Computed values

AuBaSi (space group P-6m2)
functional: r2SCAN
atomic volume: 27.2 Å^3/atom

Be3Pd2Sc (space group P6/mmm)
functional: PBEsol
atomic volume: 12.9 Å^3/atom

Re2WRb4O12 (space group P-3m1)
functional: r2SCAN
atomic volume: 19.6 Å^3/atom

PbSe6Br2 (space group C2/m)
functional: r2SCAN+rVV10
atomic volume: 30.5 Å^3/atom

In4Cu3Sr8N5 (space group Immm)
functional: r2SCAN+rVV10
atomic volume: 22.1 Å^3/atom
measured: volume 22.43 Å³/atom (diffraction)

AlSr2Li3 (space group P63/mmc)
functional: PBE
atomic volume: 28.1 Å^3/atom

Ti2BiTlO6 (space group R3m)
functional: HSE06
atomic volume: 13.0 Å^3/atom

scheelite-type LaAsO4
functional: HSE06
atomic volume: 13.3 Å^3/atom

orthorhombic perovskite CoYO3
functional: r2SCAN
atomic volume: 10.2 Å^3/atom

KVO3 (space group P4mm)
functional: r2SCAN+rVV10
atomic volume: 12.9 Å^3/atom
measured: KVO3 (Pbcm): volume 15.87 Å³/atom (diffraction)

Al6Si4Sb (space group R-3c)
functional: r2SCAN
atomic volume: 18.1 Å^3/atom

Sr2Li3Cl7 (space group C2/m)
functional: PBEsol
atomic volume: 21.1 Å^3/atom

LaSbS (space group I4/mmm)
functional: r2SCAN
atomic volume: 26.7 Å^3/atom

ZnMg3O4 (space group Pm-3m)
functional: HSE06
atomic volume: 9.4 Å^3/atom

SnZr2O5 (space group P21/c)
functional: r2SCAN
atomic volume: 13.4 Å^3/atom

AcTaO4 (space group I41/a)
functional: r2SCAN
atomic volume: 15.3 Å^3/atom